Computed values

Formula	Space group	Case	expt.	Functional	Remark	Result
VMoN2	P-3m1, #164	-	-	DFT-r2SCAN	doubtful: the cell's symmetry or starting geometry may have kept it from a lower structure	density of states within about 0.4 eV of the Fermi level 0.458 states/eV per atom
La2ScAlO6	R-3, #148	+2% (0001) biaxial strain	-	DFT-PBE	-	computed smallest direct gap 4.180 eV
ordered Ga0.5Al0.5N	Pmn2_1, #31	at p = 4 GPa	-	DFT-PBEsol	-	lattice constant a 3.127 Å; lattice constant b 5.412 Å; lattice constant c 5.058 Å; density 4.840 g/cm³; mean distance to the nearest neighbour 1.890 Å; shortest distance from N to its first shell of neighbours 1.874 Å
V3Cr3B	Fd-3m	-	-	DFT-PBE	-	volume 12.0 Å³ per atom
TaCo2Al	P4/mmm, #123	-	-	DFT-PBE	-	elastic constant C13 149.4 GPa; elastic constant C33 299.1 GPa; elastic constant C44 115.0 GPa; Drude plasma energy (mean over directions) 5.080 eV; Drude plasma energy (in the basal plane) 4.901 eV; Drude plasma energy (along c) 5.421 eV
gadolinium oxybromide	P4/nmm, #129	-3% (001) biaxial strain	-	TPSS	-	largest spin moment on one atom 6.694 μB
Pb2BiAsS6	C2/m, #12	-	-	RPBE	-	energy of formation -0.18 eV per atom
ordered GaP0.25As0.75	P-4m2, #115	-	-	PET-MAD-S 1.6 (machine-learned potential)	-	volume 22.1 Å³ per atom
scheelite-type hafnium silicate	-	-	HfSiO4 (I41/amd): volume = 10.73 Å³/atom (diffraction)	DFT-PBEsol	-	volume 9.6 Å³ per atom
La2PtO4	I4/mmm, #139	at p = 2 GPa	-	revPBE	-	volume 15.3 Å³ per atom
NaTl-type LiZn	-	-	-	DFT-PBE	without LO-TO splitting	top optical phonon 394 cm⁻¹
Cu5FeSe6	P3m1, #156	-3% (0001) biaxial strain	-	PET-OMat-S (machine-learned potential)	-	energy relative to the unstrained cell 10.73 meV/atom; mean in-plane stress, positive in tension -2.994 GPa
AuAlO3	C2/c	-	-	SCAN	-	computed band gap 1.77 eV
MgTe3	P-42_1m, #113	-	-	DFT-PBEsol	-	lowest optical phonon at the zone centre (negative if imaginary) 30.12 cm⁻¹
W2MoO9	Cmmm, #65	+1.5% (001) biaxial strain	-	DFT-PBE	-	longest distance from Mo to its first shell of neighbours 1.936 Å; strain normal to the (001) plane -0.175 %
AuCu3-type ScPd3	-	-	volume = 15.79 Å³/atom (diffraction)	PET-OMat-S (machine-learned potential)	-	volume 16.1 Å³ per atom